Calculated properties

HSE12 run on Ba2SrY3Ag3Ga3 (Imm2) finished: density of states within about 0.4 eV of the Fermi level = 0.534 states/eV per atom
DFT (r2SCAN) run on LiBaTeF (P4/nmm) finished: electron effective mass = 0.50 m_e
hybrid DFT (HSE06) run on LuVAsO (Pmma) finished: largest spin moment on one atom = 2.181 μB
PBEsol+DMFT run on NiCN2 (nickel carbodiimide) (P63/mmc) (remark: not the ground state) finished: largest lasting moment of a d shell in the paramagnet = 1.700 μB, largest instantaneous moment of a d shell = 1.789 μB
DFT (r2SCAN) run on TeSe (P63mc) finished: formation energy = 0.36 eV/atom
DFT (r2SCAN) run on Ca2V3O8 (C2/m), +1.5% biaxial strain in the (001) plane, other dimensions held finished: largest spin moment on one atom = 0.867 μB, energy relative to the unstrained cell = 4.147 meV/atom, mean in-plane stress, positive in tension = 2.223 GPa
DFT (PBEsol) run on Cr2TaWN4 (P3m1) finished: density of states within about 0.4 eV of the Fermi level = 0.544 states/eV per atom
DFT (r2SCAN) run on C12H30I4N2 (C2/m), at 1.5 GPa finished: lattice constant a = 25.34 Å, lattice constant c = 5.455 Å, density = 2.378 g/cm³, mean distance to the nearest neighbour = 1.252 Å, shortest distance from N to its first shell of neighbours = 1.489 Å, longest distance from N to its first shell of neighbours = 1.506 Å [measured: C12H30I4N2 (C2/m): a = 25.963, b = 7.559, c = 5.826 Å (single crystal, 295 K, single-crystal X-ray diffraction, on the paper's own axes)]
CHGNet 0.3.0 (machine-learned potential) run on CrMoO6 (P4/mmm) finished: volume = 13.3 Å³/atom
DFT (r2SCAN) run on C6H7N3O3 (P21/c), +1.6% biaxial strain in the (001) plane, other dimensions held (remark: doubtful) finished: electron effective mass = 4.44 m_e
DFT (PBEsol) run on CaRuIn (Pnma) (remark: without LO-TO splitting) finished: highest zone-center phonon = 205 cm-1
hybrid DFT (HSE06) run on FeNi7 (P-6m2) finished: density of states within about 0.2 eV of the Fermi level = 0.280 states/eV per atom, spin polarisation near the Fermi level = -34.26 %, largest spin moment on one atom = 3.444 μB
hybrid DFT (HSE06) run on ZrPt5Co2 (I4/mmm), spins alternating (100) planes finished: magnetic moment = 0.00 μB/atom
DFT (r2SCAN) run on Ag3Cu2F7 (I4/mmm), at 16 GPa finished: reflectance at 589 nm = 22.52 %, refractive index at 589 nm = 0.519, extinction coefficient at 589 nm = 0.610, refractive index at 193 nm = 1.669, extinction coefficient at 193 nm = 0.355
DFT (r2SCAN) run on Sr2CaGa2P4 (P1), +0.5% uniaxial strain along [100] finished: lattice constant a = 6.625 Å, lattice constant b = 8.203 Å, lattice constant c = 8.247 Å, density = 3.657 g/cm³, mean distance to the nearest neighbour = 2.576 Å, shortest distance from Ga to its first shell of neighbours = 2.362 Å
PET-OMat-S (machine-learned potential) run on Fe2Mn3Pt (P-3m1) finished: volume = 12.5 Å³/atom
hybrid DFT (HSE06) run on Cs2NaSbO4 (I-4), at 1.5 GPa finished: lattice constant a = 6.427 Å, lattice constant c = 8.174 Å, density = 4.667 g/cm³, mean distance to the nearest neighbour = 2.230 Å, shortest distance from O to its first shell of neighbours = 1.884 Å, longest distance from O to its first shell of neighbours = 1.884 Å
hybrid DFT (HSE06) run on Ca2NiN2 (C2/m) (remark: doubtful) finished: calculated smallest direct gap = 0.663 eV
GW (G0W0@r2SCAN) run on LiAgBi2Se4 (P2/m) finished: calculated smallest direct gap = 1.415 eV
PET-MAD-S 1.6 (machine-learned potential) run on AuCu3 (P4/nmm) finished: volume = 13.1 Å³/atom [measured: AuCu3 (Pm-3m): volume = 13.08 Å³/atom (diffraction)]
MS2 run on D019 Ti3In finished: density of states within about 0.2 eV of the Fermi level = 0.899 states/eV per atom
MACE-MPA-0 (machine-learned potential) run on Ba4CaO5 (I4/m) finished: bulk modulus = 66 GPa
hybrid DFT (HSE06) run on RbLiHgTe2 (I-4m2), on the lattice of CsLiHgTe2 finished: calculated smallest direct gap = 1.403 eV
PBEsol+U run on MnSO4 (Cmcm), -3.6% biaxial strain in the (001) plane, other dimensions held finished: calculated band gap = 3.70 eV
hybrid DFT (HSE06) run on BaPd2Ga (R-3m), -1.5% biaxial strain in the (0001) plane finished: calculated band gap = 0.00 eV
DFT (PBEsol) run on RbGaHf2O6 (P4/mmm) finished: volume = 14.3 Å³/atom
DFT (PBEsol) run on Co6PtPd (Cm) finished: mean distance from the Co site to its 12 nearest neighbours = 2.546 Å
DFT (r2SCAN) run on MnRu4Si3 (I4/mmm) finished: density of states within about 0.4 eV of the Fermi level = 0.358 states/eV per atom, shear modulus (Hill average) = 129.1 GPa, Young's modulus (Hill average) = 333.3 GPa, highest zone-centre vibration of the computed cell = 418.3 cm⁻¹, largest spin moment on one atom = 3.509 μB, Poisson's ratio (Hill average) = 0.290
HSEsol run on Cs2LiCoI6 (P-3m1) finished: calculated smallest direct gap = 1.984 eV
DFT (r2SCAN) run on TaW3S7Te (P3m1) finished: calculated band gap = 0.00 eV
HSE06+BSE run on hexagonal germanium dioxide, -3% uniaxial strain along [0001], other dimensions held finished: binding energy of the lowest direct exciton = 0.783 eV, refractive index at 589 nm with excitons = 1.808 [measured: unstrained GeO2 (crystalline, 4-coordinated Ge, P3121): refractive index = 1.708 (at 589 nm, mean over crystal directions if anisotropic)]
r2SCAN+SOC run on TiAl3-type Pd3In finished: volume = 16.0 Å³/atom